When K2PdSe2 in Cmc21 is calculated with LDA (remark: doubtful), the hole effective mass (harmonic mean over directions) is 1.558 m0.
When C4H8CuN2O4 in P21/c (at 2 GPa) is calculated with rVV10, the hole effective mass (harmonic mean over directions) is 3.738 m0 and the maximum site-projected spin moment is 0.607 Bohr magnetons.
We ran SCAN+rVV10 on C7H9NO2S in P1 (at 1 GPa) (remark: doubtful) and found that its hole effective mass (harmonic mean over directions) is 2.798 m0.
When Ca2CrO3I in P4/nmm is calculated with MGGAC, the hole effective mass (harmonic mean over directions) is 3.825 m0 and the maximum site-projected spin moment is 2.787 Bohr magnetons.
We ran BEEF-vdW on Ag3TlHfS4 in P-43m and found that its hole effective mass (harmonic mean over directions) is 0.898 m0, its G_VRH is 5.05 GPa, its isotropic Young's modulus in the Voigt–Reuss–Hill (VRH) scheme is 14.29 GPa, its C11 is 46.03 GPa and its C12 is 19.22 GPa.
When Ba2Ca2PBiS in I4mm is calculated with rSCAN, the hole effective mass (harmonic mean over directions) is 0.284 m0.
When MgGaSbS in R3m is calculated with r²SCAN, the hole effective mass (harmonic mean over directions) is 0.167 m0.
We ran rVV10 on C6H4F8N2O6 in P-1 (remark: doubtful) and found that its hole effective mass (harmonic mean over directions) is 9.083 m0.
We ran PBEsol on RbAsH4 in C2 and found that its hole effective mass (harmonic mean over directions) is 0.710 m0.
When Na2InGaSe4 in I-4 is calculated with OFR2, the hole effective mass (harmonic mean over directions) is 0.534 m0.
We ran PBEsol on chalcopyrite CuBSe2 in I-42d (-3% biaxial strain in the (001) plane) and found that its hole effective mass (harmonic mean over directions) is 0.473 m0, its median energy of optical excitations is 4.494 eV, its E_strained − E_unstrained is 14.81 meV atom⁻¹ and its direction-averaged in-plane stress σ_ip (positive for tension) is -4.888 GPa.
Experiment gives WSe2 (2H (Bernal-stacked) bilayer, P63/mmc) a hole mass of 0.38 m_e (few layers, 2 layers, scanning SET compressibility). When WSe2 in P-6m2 is calculated with rev-vdW-DF2 (remark: doubtful), the hole effective mass (harmonic mean over directions) is 1.174 m0.
When Ag3AuCd2O8 in P-1 (ε_biax = -2.4% in the (010) plane) is calculated with r²SCAN (remark: doubtful), the hole effective mass (harmonic mean over directions) is 2.951 m0.
When C2H4N2O2 in P21/c (external pressure of 6 GPa) is calculated with HLE17 (remark: doubtful), the hole effective mass (harmonic mean over directions) is 2.893 m0.
We ran r²SCAN on Bi3O4Br in P4/mmm and found that its hole effective mass (harmonic mean over directions) is 3.061 m0, its G_VRH is 35.00 GPa, its isotropic Young's modulus in the Voigt–Reuss–Hill (VRH) scheme is 89.86 GPa, its C11 is 151.0 GPa and its C12 is 83.96 GPa.
When tungsten trioxide in P4/nmm (shear strain of +6.75% between the [100] and [001] directions) is calculated with vdW-DF3-opt2 (remark: doubtful), the hole effective mass (harmonic mean over directions) is 1.671 m0.